Calculated properties

formula, space group, system, functional, remark, result, experiment
zinc arsenide Zn3As2, R-3c, -, TM, -, density of states within about 0.2 eV of the Fermi energy 0.059 states/eV per atom, -
Au-Al compound AuAl8, I4/mmm, +1.5% isotropic strain within the (100) plane, HSE06 hybrid DFT, -, density of states within about 0.2 eV of the Fermi energy 0.276 states/eV per atom, -
Mo-Rh-Ni compound Mo2RhNi, P4/mmm, -, DFT (PBEsol), -, density of states within about 0.2 eV of the Fermi energy 0.889 states/eV per atom; average v_F 3.937 10⁵ m/s; arithmetic mean of the Voigt and Reuss shear moduli 134.5 GPa; Young's modulus (Voigt–Reuss–Hill average) 347.4 GPa; elastic stiffness c11 525.4 GPa; elastic stiffness c12 109.0 GPa, -
beryllium tin zinc telluride BeSn2ZnTe4, C2/m, -3% isotropic strain within the (001) plane, MS0, -, density of states within about 0.2 eV of the Fermi energy 0.288 states/eV per atom, -
V2SnS5Te, P3m1, -, PBEsol+SOC, -, density of states within about 0.2 eV of the Fermi energy 0.447 states/eV per atom; largest local spin magnetic moment μ_spin 0.715 Bohr magnetons; max. abs. orbital moment on a single atom 0.017 Bohr magnetons, -
strontium ruthenium oxide SrRuO3, Imma, -1% isotropic strain within the (010) plane, r2SCAN meta-GGA, -, density of states within about 0.2 eV of the Fermi energy 0.240 states/eV per atom; electron spin polarization in an energy window around E_F -98.57 %; largest local spin magnetic moment μ_spin 1.424 Bohr magnetons; total energy per atom referenced to zero strain 3.282 meV per atom; ⟨σ_∥⟩ (tension positive) -4.152 GPa, "SrRuO3 (Pnma): ordered moment 1.4 μB (for Ru, at a low temperature, by neutron diffraction, on a powder)"
barium strontium iridium sulfide Ba2SrIrS6, Fm-3m, -, MS2, "doubtful: a missing or small moment may come from starting with too little spin, or none", density of states within about 0.2 eV of the Fermi energy 1.361 states/eV per atom, -
rubidium chromium telluride Rb3CrTe4, I-43m, -, N12, -, density of states within about 0.2 eV of the Fermi energy 0.553 states/eV per atom; electron spin polarization in an energy window around E_F 99.66 %; largest local spin magnetic moment μ_spin 1.229 Bohr magnetons, -
Ti-Ta-Re compound TiTa4Re5, P4/mmm, -, r2SCAN-L, -, density of states within about 0.2 eV of the Fermi energy 0.477 states/eV per atom, -
lanthanum platinum boride LaPt3B, P4mm, -, r2SCAN meta-GGA, -, density of states within about 0.2 eV of the Fermi energy 0.125 states/eV per atom; arithmetic mean of the Voigt and Reuss shear moduli 64.45 GPa; Young's modulus (Voigt–Reuss–Hill average) 172.3 GPa; elastic stiffness c11 249.6 GPa; elastic stiffness c12 150.8 GPa; elastic stiffness c13 131.6 GPa, -
tin rhenium sulfide SnReS4, C2/m, at 6 gigapascals, rVV10, -, density of states within about 0.2 eV of the Fermi energy 0.596 states/eV per atom; largest local spin magnetic moment μ_spin 0.000 Bohr magnetons, -
uranium iridium germanide UIr2Ge2, I4/mmm, +2% isotropic strain within the (001) plane, r2SCAN meta-GGA, not the ground state, density of states within about 0.2 eV of the Fermi energy 0.652 states/eV per atom; electron spin polarization in an energy window around E_F 37.73 %; largest local spin magnetic moment μ_spin 2.493 Bohr magnetons; total energy per atom referenced to zero strain 12.95 meV per atom; ⟨σ_∥⟩ (tension positive) 5.644 GPa, -
La-Y-Ag-Al compound LaYAgAl, P4mm, -, r2SCAN-L, -, density of states within about 0.2 eV of the Fermi energy 0.723 states/eV per atom; average v_F 3.109 10⁵ m/s, -
Mn-Ag-In compound Mn3Ag4In, I4/mmm, -, r2SCAN meta-GGA, not the ground state, density of states within about 0.2 eV of the Fermi energy 0.415 states/eV per atom; electron spin polarization in an energy window around E_F -35.60 %; largest local spin magnetic moment μ_spin 4.063 Bohr magnetons, -
alpha-MoB2, P6/mmm, -, MS-PBEl, -, density of states within about 0.2 eV of the Fermi energy 0.490 states/eV per atom; average v_F 6.507 10⁵ m/s, -
Re-Pd compound RePd5, Cmmm, "(001) biaxial strain, ε_∥ = +2.4%, ε_⊥ = 0", DFT (PBEsol), -, density of states within about 0.2 eV of the Fermi energy 0.954 states/eV per atom; total energy per atom referenced to zero strain 24.65 meV per atom; ⟨σ_∥⟩ (tension positive) 10.57 GPa, -
Co-Pt-Pd compound CoPtPd2, I-4m2, same cell size and shape as CoPtNi2, r2SCAN meta-GGA, doubtful, density of states within about 0.2 eV of the Fermi energy 0.821 states/eV per atom; average v_F 3.910 10⁵ m/s, -
Ca-Mg-Ru compound CaMg2Ru, Cmcm, -, HSE06 hybrid DFT, -, density of states within about 0.2 eV of the Fermi energy 0.379 states/eV per atom, -
ZrNiCuIn, F-43m, -, WC, -, density of states within about 0.2 eV of the Fermi energy 0.443 states/eV per atom; average v_F 3.943 10⁵ m/s, -
Pt, Im-3m, -, r2SCAN meta-GGA, -, density of states within about 0.2 eV of the Fermi energy 0.877 states/eV per atom; average v_F 7.550 10⁵ m/s, -
U-Pt compound UPt, Cmcm, "(001) biaxial strain, ε_∥ = +3.6%, ε_⊥ = 0", DFT (PBEsol), -, density of states within about 0.2 eV of the Fermi energy 2.377 states/eV per atom; average v_F 1.336 10⁵ m/s; electron spin polarization in an energy window around E_F 44.89 %; total energy per atom referenced to zero strain 61.64 meV per atom; ⟨σ_∥⟩ (tension positive) 11.88 GPa, -
Au-Cu-Ni-In compound Au2Cu3NiIn2, Amm2, -, HSE06 hybrid DFT, -, density of states within about 0.2 eV of the Fermi energy 0.252 states/eV per atom, -
tin carbide SnC, P-4m2, -, LAK, -, density of states within about 0.2 eV of the Fermi energy 0.371 states/eV per atom, -
Mo-Rh compound MoRh, P4/mmm, "(001) biaxial strain, ε_∥ = -2.4%, ε_⊥ = 0", MN12-SX, -, density of states within about 0.2 eV of the Fermi energy 0.353 states/eV per atom; average v_F 10.36 10⁵ m/s, -
vanadium telluride V3Te4, C2/m, -, vdW-DF2, -, density of states within about 0.2 eV of the Fermi energy 0.679 states/eV per atom; electron spin polarization in an energy window around E_F 29.40 %; largest local spin magnetic moment μ_spin 2.164 Bohr magnetons, -
Ni-Ag-Al compound Ni2AgAl4, R3m, -, HSE06 hybrid DFT, -, density of states within about 0.2 eV of the Fermi energy 0.328 states/eV per atom, -
ordered Hf0.5Ti0.5Te2, C2/m, -, r2SCAN+D3(BJ), -, density of states within about 0.2 eV of the Fermi energy 0.314 states/eV per atom, -
perovskite VSrO3, -, -, DFT (PBEsol), -, density of states within about 0.2 eV of the Fermi energy 0.315 states/eV per atom, -
Cu3Au-type Cu3Pd, -, uniaxial strain ∥ [001]: +2%, N12-SX, -, density of states within about 0.2 eV of the Fermi energy 0.273 states/eV per atom; average v_F 9.142 10⁵ m/s, -
Ti2Cr, I4/mmm, +1.5% biaxial strain in the (001) plane, DFT-LDA, -, density of states within about 0.2 eV of the Fermi energy 1.735 states/eV per atom; average v_F 2.462 10⁵ m/s; total energy per atom referenced to zero strain 4.178 meV per atom; ⟨σ_∥⟩ (tension positive) 3.605 GPa, -
cadmium tin telluride Cd4SnTe5, R-3m, -, r2SCAN meta-GGA, -, density of states within about 0.2 eV of the Fermi energy 0.144 states/eV per atom, -
barium gold germanide BaAu3Ge, I4mm, -, optB88-vdW, -, density of states within about 0.2 eV of the Fermi energy 0.450 states/eV per atom, -